AlNaSi (P4/nmm, #129), (001) in-plane biaxial strain of -1% by GGA-PBEsol (remark: doubtful) => phonon resistivity ρ_ph perpendicular to c at room temperature 72.91 micro-ohm cm, 300 K lattice-scattering resistivity along c 1872 micro-ohm cm, electron-phonon coupling constant λ 0.308, electron mean free path at room temperature 7.052 nm [lab value: unstrained AlNaSi (tetragonal anti-PbFCl type, P4/nmm): resistivity = 1660 μΩ cm (in the basal plane, 300 K, electrical transport), resistivity = 19700 μΩ cm (along c, 300 K, electrical transport)]
HfTaCN (P3m1) by GGA-PBEsol => phonon resistivity ρ_ph perpendicular to c at room temperature 32.31 micro-ohm cm, 300 K lattice-scattering resistivity along c 14.63 micro-ohm cm, electron-phonon coupling constant λ 0.350, electron mean free path at room temperature 10.40 nm
body-centered tetragonal indium by GGA-PBEsol => phonon resistivity ρ_ph perpendicular to c at room temperature 7.433 micro-ohm cm, 300 K lattice-scattering resistivity along c 7.970 micro-ohm cm, electron-phonon coupling constant λ 0.913, electron mean free path at room temperature 9.587 nm [lab value: resistivity = 8.33 μΩ cm (in the basal plane, 298 K), resistivity = 8 μΩ cm (tetragonal, single crystal, along c, 298 K), electron–phonon coupling constant = 0.805 (inversion of superconducting tunnelling spectra)]
B11 AgZr (P4/nmm, #129) by GGA-PBEsol => phonon resistivity ρ_ph perpendicular to c at room temperature 14.10 micro-ohm cm, electron mean free path at room temperature 9.208 nm
TiZrC (R3m, #160) by GGA-PBEsol => phonon resistivity ρ_ph perpendicular to c at room temperature 19.06 micro-ohm cm, 300 K lattice-scattering resistivity along c 36.62 micro-ohm cm, electron-phonon coupling constant λ 0.272, electron mean free path at room temperature 7.011 nm
Cu₂La (P6/mmm, #191), +2.4% uniaxial strain parallel to [0001] by GGA-PBEsol => phonon resistivity ρ_ph perpendicular to c at room temperature 14.77 micro-ohm cm, 300 K lattice-scattering resistivity along c 26.24 micro-ohm cm, electron-phonon coupling constant λ 0.404, electron mean free path at room temperature 6.719 nm
LiTi₂ (I4/mmm, #139) by GGA-PBEsol => phonon resistivity ρ_ph perpendicular to c at room temperature 27.51 micro-ohm cm, 300 K lattice-scattering resistivity along c 26.86 micro-ohm cm, electron-phonon coupling constant λ 0.313, electron mean free path at room temperature 6.513 nm
ZrHf₂C₃ (P3̄m1, #164) by GGA-PBEsol => phonon resistivity ρ_ph perpendicular to c at room temperature 14.96 micro-ohm cm, 300 K lattice-scattering resistivity along c 14.71 micro-ohm cm, electron-phonon coupling constant λ 0.184, electron mean free path at room temperature 22.77 nm
niobium subcarbide (P3̄m1, #164) by GGA-PBEsol => phonon resistivity ρ_ph perpendicular to c at room temperature 35.36 micro-ohm cm, 300 K lattice-scattering resistivity along c 33.55 micro-ohm cm, electron-phonon coupling constant λ 0.397, electron mean free path at room temperature 7.180 nm [lab value: Nb2C (hcp, P63/mmc): resistivity = 65 μΩ cm (298 K)]
alpha-tantalum hemicarbide by r²SCAN => phonon resistivity ρ_ph perpendicular to c at room temperature 15.24 micro-ohm cm, 300 K lattice-scattering resistivity along c 12.04 micro-ohm cm, electron-phonon coupling constant λ 0.195, electron mean free path at room temperature 17.71 nm [lab value: resistivity = 49 μΩ cm (293 K)]
PtCu3 (Pm-3m), +1.5% biaxial strain in the (111) plane, other dimensions held by GGA-PBEsol (remark: doubtful) => phonon resistivity ρ_ph perpendicular to c at room temperature 3.700 micro-ohm cm, 300 K lattice-scattering resistivity along c 3.407 micro-ohm cm, electron-phonon coupling constant λ 0.126, electron mean free path at room temperature 27.21 nm [lab value: unstrained PtCu3 (ordered L1_2, Pm-3m): resistivity = 2.7 μΩ cm (298 K, phonon part only, residual resistivity subtracted)]
Lu (P63/mmc), +1% uniaxial strain along [0001] by r²SCAN => phonon resistivity ρ_ph perpendicular to c at room temperature 79.20 micro-ohm cm, 300 K lattice-scattering resistivity along c 34.56 micro-ohm cm, electron-phonon coupling constant λ 0.688, electron mean free path at room temperature 2.165 nm [lab value: unstrained Lu (P63/mmc): resistivity = 76.6 μΩ cm (in the basal plane, 295 K, handbook value), resistivity = 34.7 μΩ cm (along c, 295 K, handbook value), electron–phonon coupling constant = 0.31]
D022-TiGa3 (I4/mmm) by GGA-PBEsol => phonon resistivity ρ_ph perpendicular to c at room temperature 11.35 micro-ohm cm, 300 K lattice-scattering resistivity along c 12.60 micro-ohm cm, electron-phonon coupling constant λ 0.211, electron mean free path at room temperature 12.83 nm
HfZrCN (P3m1), on the lattice of HfNbCN by r²SCAN => phonon resistivity ρ_ph perpendicular to c at room temperature 27.56 micro-ohm cm, 300 K lattice-scattering resistivity along c 14.18 micro-ohm cm, electron-phonon coupling constant λ 0.466, electron mean free path at room temperature 7.263 nm
titanium monophosphide (P6₃/mmc, #194) by GGA-PBEsol => phonon resistivity ρ_ph perpendicular to c at room temperature 21.82 micro-ohm cm, 300 K lattice-scattering resistivity along c 27.18 micro-ohm cm, electron-phonon coupling constant λ 0.164, electron mean free path at room temperature 10.37 nm
beta-tin, (001) plane strained biaxially by +2%, remaining dimensions unchanged by GGA-PBEsol => phonon resistivity ρ_ph perpendicular to c at room temperature 10.19 micro-ohm cm, 300 K lattice-scattering resistivity along c 15.26 micro-ohm cm, electron-phonon coupling constant λ 0.860, electron mean free path at room temperature 7.778 nm [lab value: unstrained Sn (I41/amd): electron–phonon coupling constant = 0.72 (inversion of superconducting tunnelling spectra); unstrained Sn (tetragonal, I41/amd): resistivity = 9.9 μΩ cm (single crystal, in the basal plane, 293 K), resistivity = 13.3 μΩ cm (along c, 298 K)]